Calculated properties

We ran DFT (PBEsol) on YGaAlN3 (P3m1) (on the lattice of InGaAlN3) and found that its low-frequency dielectric constant is 12.

When PdCo3 (Cmmm) is calculated with DFT (PBEsol), the average DOS within approximately ±0.2 eV of the Fermi level is 1.179 states/eV per atom, the mean Fermi velocity ⟨vF⟩ is 2.859 10⁵ m/s, the spin polarization P close to the Fermi level is -75.89 %, the maximum site-projected spin moment is 1.736 Bohr magnetons, the direction-averaged ωp is 6.631 eV and the direction-averaged ρλ is 5.645 10⁻¹⁶ Ω m².

We ran MACE-MPA-0+D3(BJ) (machine-learned potential) on In5Ga3S8 (P3m1) and found that its lowest ω_opt(Γ) (< 0 if imaginary) is 13.53 1/cm.

We ran revPBE on LaB6 (lanthanum hexaboride) (Pm-3m) and found that its average DOS within approximately ±0.2 eV of the Fermi level is 0.131 states/eV per atom.

When Nb3Mo5 (C2/m) is calculated with DFT-LDA, the average DOS within approximately ±0.2 eV of the Fermi level is 0.533 states/eV per atom.

When LuNi2 Laves phase (Fd-3m) (uniaxial strain ε = -0.8% along [001]) is calculated with PW91, the average DOS within approximately ±0.2 eV of the Fermi level is 0.671 states/eV per atom.

We ran AM05 on Ba2ZrSnO6 (Fm-3m) (remark: doubtful: it includes the strain energy of another functional's geometry) and found that its enthalpy of formation is -2.7 eV/atom.

When an isolated sheet of ZrSnS2Se2 is calculated with HSE06 hybrid DFT, the calculated Eg^dir is 1.222 eV.

We ran DFT (PBEsol) on an isolated sheet of BiSbTe3 and found that its ionization potential (IP) is 5.3 eV.

When Al8AsPSb6 (Amm2) is calculated with mBJ (remark: doubtful), the hole effective mass mh* harmonically averaged over directions is 0.381 m_e.

We ran r2SCAN meta-GGA on LiAg2FeF6 (P2_1/c) and found that its net spin moment is 0.5 Bohr magnetons per atom.

We ran DFT (PBE) on Ca3P4 (Fdd2) and found that its bulk modulus B is 49 GPa.

We ran DFT-LDA on TiTaCo6 (P4/mmm) (remark: doubtful: it includes the strain energy of another functional's geometry) and found that its enthalpy of formation is -0.3 eV/atom.

When 1T'-tantalum ditelluride (C2/m) (under biaxial strain of -1.5% in the (001) plane, other dimensions fixed) is calculated with DFT-LDA, the average DOS within approximately ±0.2 eV of the Fermi level is 0.367 states/eV per atom.

We ran r2SCAN meta-GGA on Ge3Si3N8 (Imm2) ((001) biaxial strain, ε = +3%) and found that its mean high-frequency relative permittivity is 5.671 and its orientationally averaged refractive index in the long-wavelength limit is 2.381.

We ran DFT (PBEsol) on MnRuAs (P-62m) and found that its net spin moment is 1.3 Bohr magnetons per atom. When it is measured, the saturation moment per atom is 1.32 μB (powder, saturation magnetization).

We ran PBE+U on Na3Mn2PdO6 (C2/m) and found that its maximum site-projected spin moment is 4.280 Bohr magnetons.

When Cd4Se3Te (Cm) (+2.25% shear strain between [010] and [100]) is calculated with SCAN, the calculated band gap Eg is 0.7 eV.

We ran PET-OMat-S (machine-learned potential) on Co3GaN (Pm-3m) (in the unit cell of Cr3GaN) and found that its GH is 74.19 GPa, its Young's modulus E in the Hill approximation is 189.6 GPa, its single-crystal elastic constant C11 is 265.0 GPa, its single-crystal elastic constant C12 is 80.47 GPa, its single-crystal elastic constant C44 is 64.09 GPa and its polycrystalline Poisson's ratio ν (Hill average) is 0.278.

When GeCSi6 (Pm) is calculated with GFN1-xTB (tight binding), the calculated band gap Eg is 0.0 eV.

We ran PET-OMat-S (machine-learned potential) on CoPtNi6 (P4/mmm) and found that its lowest ω_opt(Γ) (< 0 if imaginary) is 114.9 1/cm.

We ran DFT (PBEsol) on In2O3 (indium oxide) (C2/c) and found that its average In-site bond length (5 nearest neighbors) is 2.141 Å.

When CuO (cupric oxide) (P4_2/mmc) is calculated with DFT (PBE), the mean atomic volume is 11 Å^3/atom. In experiments on CuO (C2/c), the volume is 10.11 Å³/atom (diffraction).

We ran PET-OMAD-S (machine-learned potential) on SnGe (R-3m) and found that its mean atomic volume is 29 Å^3/atom.

When RbCdBr3 (P63mc) is calculated with SevenNet-0 (machine-learned potential), the enthalpy of formation is -1.3 eV/atom. Measurements on RbCdBr3 (Pnma) find a formation enthalpy of -727 kJ/mol (by solution calorimetry).

We ran DFT (PBE) on Ba2CuMn2As4 (Ibam) and found that its maximum site-projected spin moment is 2.770 Bohr magnetons.

When Cd (cadmium) (P6/mmm) is calculated with PBE+D3, the average DOS within approximately ±0.2 eV of the Fermi level is 0.371 states/eV per atom.

When PbSi3C2Ge2 (P3m1) is calculated with rVV10, the enthalpy of formation is 0.2 eV/atom.

When CoNiSi2 (P2_1) (uniaxial strain ε = -1.2% along [100]) is calculated with DFT (PBEsol), the a is 4.360 Å, the b-axis length is 4.437 Å, the c lattice constant is 4.442 Å, the mass per unit volume is 6.717 g/cc, the mean nearest-neighbour distance is 2.314 Å and the smallest first-neighbour distance of nickel is 2.327 Å.

When PbSi2C2Sn (Imm2) is calculated with MACE-MPA-0 (machine-learned potential), the enthalpy of formation is 0.2 eV/atom.

When demicheleite-(Br) (BiSBr) (Pnma) (+2.4% uniaxial strain along [001], other dimensions held) is calculated with PBE+D3(BJ), the strain energy per atom is 1.097 meV/atom and the σ (uniaxial, tension positive) is 0.638 GPa.

We ran PET-MAD-S 1.6 (machine-learned potential) on HfScW2Mo2 (Imm2) (remark: without LO-TO splitting) and found that its ω_max(Γ) is 306 1/cm.